Calculated properties

Q: What does a Pourbaix diagram (r2SCAN+rVV10, with tabulated energies of ions and oxides) give for Co$_{3}$PdTe$_{8}$ (space group C2/m) (pH: 0)?
A: The thermodynamic driving force for aqueous decomposition at pH 0 and a potential of 0 V is 0.08 eV per atom, the fraction of non-O, non-H atoms dissolved or released as gas at pH 0 and 0 V is 25 % and the volume of oxygen-bearing solid decomposition products relative to the original volume at 0 V and pH 0 is 0.0.